## La$_{2}$NiAlO$_{6}$ (R$\bar{3}$, No. 148), collinear AFM, moments changing sign from one (10$\bar{1}$1) plane to the next
HISS results
magnetization M: 0.00 μB/atom

## Na2Li2IrO4 (C2/m)
DFT (LDA) results
magnetization M: 0.09 μB/atom

## MnPd3Zn4 (P4/mmm), -2% biaxial strain in the (001) plane
DFT-PBEsol results
magnetization M: 0.34 μB/atom

## Ca$_{2}$V$_{3}$O$_{8}$ (C2/m, No. 12)
DFT (r2SCAN) results
magnetization M: 0.23 μB/atom

## dimanganese nitride (Pnnm, No. 58), (001) plane strained biaxially by +1%
MS2 results
magnetization M: 1.59 μB/atom

## RbMnC$_{3}$N$_{3}$ (Fm$\bar{3}$m, No. 225), lattice parameters set to CsMnC$_{3}$N$_{3}$ values
DFT-PBEsol results
magnetization M: 0.12 μB/atom

## ReAu$_{3}$Cu (C2/c, No. 15), lattice parameters set to MnAu$_{3}$Cu values
DFT-PBEsol results
magnetization M: 0.22 μB/atom

## RbFeGaF$_{6}$ (P312, No. 149), applied [0001]–[1$\bar{1}$00] shear of +2.4%
PBE0 results
magnetization M: 0.44 μB/atom

## L12 FePt$_{3}$, +0.8% strain applied along the [111] axis
DFT (r2SCAN) results
remark: not the ground state
magnetization M: 1.18 μB/atom
measured: unstrained Fe0.25Pt0.75 (alloy, Fm-3m): saturation moment per atom 0.94 μB (4.2 K, magnetization)

## Cr$_{3}$Al$_{4}$In$_{4}$ (Cm, No. 8)
DFT-PBEsol results
remark: not the ground state
magnetization M: 0.56 μB/atom

## TiCr2AlC2 (P63/mmc), at 20 GPa
hybrid DFT (HSE06) results
magnetization M: 0.54 μB/atom

## layered perovskite Rb$_{2}$NiF$_{4}$, ++− spin pattern
EV93 results
magnetization M: 0.10 μB/atom

## Fe3Pt (Pm-3n), spins 120° order
DFT (r2SCAN) results
magnetization M: 0.00 μB/atom
measured: Fe3Pt (Cu3Au type, Pm-3m): saturation moment per atom 2.24 μB (0 K, ordered state)

## IrCuO$_{4}$ (Cmmm, No. 65)
hybrid DFT (HSE06) results
remark: doubtful: the run may have ended in a false, metastable or unconverged electronic or spin state
magnetization M: 0.18 μB/atom

## Sn$_{2}$VMo$_{2}$Se$_{10}$ (P$\bar{3}$m1, No. 164)
hybrid DFT (HSE06) results
magnetization M: 0.08 μB/atom

## CsRb3Mn2Sb4 (Amm2)
DFT (LDA) results
magnetization M: 0.71 μB/atom